Within HSE06, a sheet of GeSb2Te4 (+4% uniaxial strain along a shortest lattice vector, other dimensions held) (remark: doubtful: the step to a band edge, which was taken from another method's bands, may not hold here) is found to have a calculated band gap of 0.28 eV.
La2C3 (space group I-43d) was studied in PBE, where its calculated band gap equals 0.00 eV. In the lab, La2C3 (I-43d) shows a band gap of 0 eV (a metal, no gap).
monoclinic Sn₂Ge₂C (space group #8) was studied in PBE, where its calculated band gap equals 0.00 eV.
Within PBE0@PBE, orthorhombic MgGeO₂ (space group #36) is found to have a calculated band gap of 3.40 eV.
hexagonal Hf₅Si₃ (space group #193) (constrained to the Ti₅Si₃ lattice) was studied in LAK, where its calculated band gap equals 0.00 eV.
A two-dimensional structure of ordered Sn₀.₅Ge₀.₅HfO₃ was studied in PBE0@PBE, where its calculated band gap equals 5.10 eV.
rhombohedral HgBa₂B₂O₆ (space group #166) (at p = 2.5 GPa) was studied in PBE0@PBE, where its calculated band gap equals 4.04 eV.
Within HSE06, hexagonal silicon dioxide (space group #180) (+4.5% uniaxial deformation along [11̄00]) is found to have a calculated band gap of 7.20 eV. Measurements on unstrained SiO2 (phase not stated) find a band gap of 9.0 eV (indirect).
orthorhombic SbNbTe₄ (space group #74) was studied in LDA, where its calculated band gap equals 0.00 eV.
VZn3 (space group Pm-3m) was studied in LDA, where its calculated band gap equals 0.00 eV.
RuNiGe4 (space group R-3m) (+3% biaxial strain in the (11-20) plane, other dimensions held) was studied in PBEsol, where its calculated band gap equals 0.00 eV.
Within vdW-DF-C09, tetragonal Sn₅MgO₆ (space group #99) is found to have a calculated band gap of 0.43 eV.
Within PBEsol, GeSiN2O (space group P21) (+2.4% biaxial strain in the (001) plane, other dimensions held) is found to have a calculated band gap of 3.34 eV.
Within revTPSS, tetragonal yttrium niobate (space group #115) (at p = 2 GPa) is found to have a calculated band gap of 1.69 eV. Experimentally, YNbO4 (monoclinic fergusonite, C2/c) at ambient pressure has a band gap of 4.55 eV (powder, UV-vis diffuse reflectance).
Within PBE, a two-dimensional structure of ordered MoS₀.₅Se₁.₅ (-1% in-plane uniaxial strain perpendicular to the shortest lattice vector) is found to have a calculated band gap of 1.49 eV.
monoclinic Hf₃SiO₈ (space group #12) was studied in PBEsol, where its calculated band gap equals 2.70 eV.